Simulation summary

Q: What does B3LYP give for cubic MnV2O4?
A: The lattice constant a is 8.578 Å.
In the lab, it shows a = 8.52 Å (cubic spinel, 298 K).

Task: estimate the OFR2 result for IrGe (Pnma).
Answer: lattice constant a 5.531 Å, lattice constant b 3.601 Å and lattice constant c 6.236 Å
In the lab, it shows a = 5.605, b = 3.484, c = 6.296 Å (orthorhombic MnP-type, Pnma setting, single crystal X-ray diffraction, on the paper's own axes).

Task: estimate the HSE06+D3 result for In2BP3O12 (P63/m).
Answer: lattice constant a 8.162 Å and lattice constant c 7.756 Å
Experimentally, In2BP3O12 (P63/m) has a = 8.17, c = 7.737 Å (293 K, diffraction).

Task: estimate the LAK result for molybdenum borocarbide (Cmcm).
Answer: lattice constant a 3.121 Å, lattice constant b 17.532 Å and lattice constant c 3.086 Å

Task: estimate the r²SCAN result for monoclinic silver orthovanadate.
Answer: lattice constant a 10.083 Å, lattice constant b 4.986 Å, lattice constant c 10.202 Å and cell angle β 115.64 degrees
When Ag3VO4 (C2/c) is measured, a = 10.176, b = 4.978, c = 10.214 Å (single crystal, 100 K, single-crystal X-ray diffraction, on the paper's own axes).

Q: What does AM05 give for bismuth oxyselenide (I4/mmm)?
A: The lattice constant a is 3.878 Å and the lattice constant c is 12.189 Å.
When it is measured, a = 3.88, c = 12.16 Å (tetragonal layered).

Task: estimate the r2SCANh result for B2 TiCo.
Answer: lattice constant a 3.004 Å
Measurements on TiCo (Pm-3m) find a = 2.986 Å (powder, X-ray diffraction).

Task: estimate the GGA-PBE result for LaCu2 (P6/mmm).
Answer: lattice constant a 4.346 Å and lattice constant c 3.853 Å
Experiment gives it a = 4.346, c = 3.807 Å (AlB2 type, X-ray powder diffraction).